Calculated properties

Within r2SCAN+rVV10, Ag2HgSnSe4 (I-4) (no spin) is found to have a volume per atom of 28 Å3/atom. Experiment gives Ag2HgSnSe4 (Pmn21) a volume of 27.13 Å³/atom (diffraction). Within r2SCAN+U, V3MgO9 (C2/c, monoclinic) is found to have a volume per atom of 16 Å3/atom. Within r2SCAN, Ta8Nb8C6F (P3m1) (no spin) is found to have a volume per atom of 14 Å3/atom. hexagonal ZrO (P-62m) was studied in r2SCAN, where its volume per atom equals 13 Å3/atom. In experiments on ZrO (Fm-3m), the volume is 12.33 Å³/atom (diffraction). Ti3Mg2O8 (P6_3mc, hexagonal) was studied in HSE06, where its volume per atom equals 11 Å3/atom. Within r2SCAN, B2 ZnRh is found to have a volume per atom of 13 Å3/atom. Within r2SCAN, SnPdRh (Pnma, orthorhombic) is found to have a volume per atom of 16 Å3/atom. Nb2Se (C2/m, monoclinic) was studied in r2SCAN+rVV10, where its volume per atom equals 19 Å3/atom. In the lab, Nb2Se (C2/m) shows a volume of 18.51 Å³/atom (diffraction). GdK3I3Cl3 (R3, rhombohedral) was studied in r2SCAN+rVV10, where its volume per atom equals 39 Å3/atom. PtCd7Hg8O16 (C2/m, monoclinic) was studied in r2SCAN, where its volume per atom equals 16 Å3/atom. Within r2SCAN, TaCuGe2 (P4/nmm) is found to have a volume per atom of 15 Å3/atom. Within r2SCAN+D4, Pt3SiC32S16F48 (P-1, triclinic) is found to have a volume per atom of 14 Å3/atom.